Q: What does rSCAN give for tetragonal VTaS<sub>5</sub> in No. 107?
A: The density of states within about 0.2 eV of the Fermi level is 0.542 states/eV per atom.

Task: estimate the PBEsol result for A-gadolinia (+1% (0001) biaxial strain).
Answer: largest spin moment on one atom 6.778 μB, energy relative to the unstrained cell 2.134 meV/atom and mean in-plane stress, positive in tension 2.637 GPa

Task: estimate the B3LYP+D3(BJ)-ATM result for rhombohedral double perovskite TaBiBa<sub>2</sub>O<sub>6</sub> (+1.6% (0001) biaxial strain).
Answer: calculated smallest direct gap 3.981 eV
In experiments on TaBiBa2O6 (R-3), the band gap is 3.2 eV (film, 40 nm, optical absorption).

Task: estimate the rigid-ion Morse (force field) result for kappa-aluminum oxide (+2% (001) biaxial strain).
Answer: volume 8.9 Å³/atom
Experiment gives unstrained Al2O3 (Pna21) a volume of 9.03 Å³/atom (diffraction).